Q: What does GGA-PBEsol give for RuSi3O8 (space group Immm) (remark: not the ground state)?
A: The volume is 8.5 Å³ per atom.

Experiment gives unstrained GaN (P63mc) a volume of 11.52 Å³/atom (diffraction).
Task: estimate the Stillinger-Weber (force field) result for wurtzite GaN (space group P6_3mc) (ε_biax = -1.5% in the (0001) plane).
Answer: volume 11.3 Å³ per atom

In experiments on unstrained NaCl (Fm-3m), the volume is 21.99 Å³/atom (293 K, diffraction).
Task: estimate the optB88-vdW result for rock-salt NaCl (space group Fm-3m) (ε_biax = -1.5% in the (001) plane).
Answer: volume 21.3 Å³ per atom

When BP (F-43m) is measured, the volume is 11.68 Å³/atom (diffraction).
Q: What does GGA-PBEsol give for wurtzite BP (space group P6_3mc)?
A: The volume is 11.6 Å³ per atom.

Experimentally, unstrained GeO2 (P42/mnm) has a volume of 9.26 Å³/atom (diffraction).
Q: What does GGA-PBE give for rutile GeO2 (space group P42/mnm) (+1.5% biaxial strain in the (001) plane)?
A: The volume is 10.0 Å³ per atom.

When CdS (F-43m) is measured, the volume is 24.81 Å³/atom (diffraction).
Task: estimate the GGA-PBEsol result for zinc-blende CdS.
Answer: volume 24.8 Å³ per atom

When La2O2S (P-3m1) at ambient pressure is measured, the volume is 19.70 Å³/atom (diffraction).
Task: estimate the PBEsol+D3 result for hexagonal La2O2S (under 16 GPa pressure).
Answer: volume 17.0 Å³ per atom

Q: What does PET-MAD-S 1.6 (machine-learned potential) give for TiInN2 (space group P4/mmm) (1 + 1 superlattice)?
A: The volume is 11.2 Å³ per atom.

Q: What does SevenNet-0 (machine-learned potential) give for Ti2AlC MAX phase (space group P63/mmc) (at 10 GPa)?
A: The volume is 13.1 Å³ per atom.

Q: What does PET-OMAD-S (machine-learned potential) give for GeSi3 (space group R3m)?
A: The volume is 20.6 Å³ per atom.

As measured, TiOs (Pm-3m) has a volume of 14.47 Å³/atom (diffraction).
Task: estimate the DFT-LDA result for B2 TiOs.
Answer: volume 14.1 Å³ per atom

Measurements on unstrained Sn (Fd-3m) find a volume of 34.19 Å³/atom (diffraction).
Q: What does GGA-PBE give for alpha-Sn (space group Fd-3m) (ε_biax = +0.5% in the (001) plane)?
A: The volume is 37.5 Å³ per atom.

In the lab, LiIrGa2 (Fm-3m) shows a volume of 13.53 Å³/atom (diffraction).
Task: estimate the DFT-LDA result for Heusler LiIrGa2.
Answer: volume 13.3 Å³ per atom

Task: estimate the GGA-PBEsol result for Sn2GeSi (space group P-4m2) (ε_biax = +3.6% in the (001) plane).
Answer: volume 28.8 Å³ per atom

Q: What does MACE-MPA-0 (machine-learned potential) give for MgCuO2 (space group P-4m2)?
A: The volume is 10.8 Å³ per atom.

Q: What does PET-OMAD-S (machine-learned potential) give for NbFeSb (space group F-43m) (at 6 GPa)?
A: The volume is 16.5 Å³ per atom.

In the lab, LiF (Fm-3m) at ambient pressure shows a volume of 8.17 Å³/atom (diffraction).
Q: What does WC give for LiF (space group Fm-3m) (at 12 GPa)?
A: The volume is 7.3 Å³ per atom.

Task: estimate the DFT-LDA result for TiMoSi (space group I4_1md).
Answer: volume 15.5 Å³ per atom

In the lab, unstrained CdTe (F-43m) shows a volume of 34.01 Å³/atom (diffraction).
Task: estimate the bond-order (force field) result for cubic CdTe (ε_biax = +1% in the (001) plane).
Answer: volume 34.4 Å³ per atom

When CdO (Fm-3m) at ambient pressure is measured, the volume is 12.95 Å³/atom (diffraction).
Q: What does GGA-PBE give for CdO (space group Fm-3m) (at 2 GPa)?
A: The volume is 13.5 Å³ per atom.

Experiment gives unstrained BN (F-43m) a volume of 5.91 Å³/atom (diffraction).
Task: estimate the SevenNet-0+D3(BJ) (machine-learned potential) result for BN (space group F-43m) (-1.5% biaxial strain in the (001) plane).
Answer: volume 5.7 Å³ per atom

Task: estimate the PET-OMAD-S (machine-learned potential) result for Sr3Ag (space group Pm-3m).
Answer: volume 38.1 Å³ per atom

In the lab, Pt3Sn (Pm-3m) shows a volume of 16.00 Å³/atom (diffraction).
Q: What does GGA-PBEsol give for L12 Pt3Sn?
A: The volume is 16.1 Å³ per atom.

Task: estimate the GGA-PBE result for MoIrCo2 (space group P4/mmm).
Answer: volume 12.7 Å³ per atom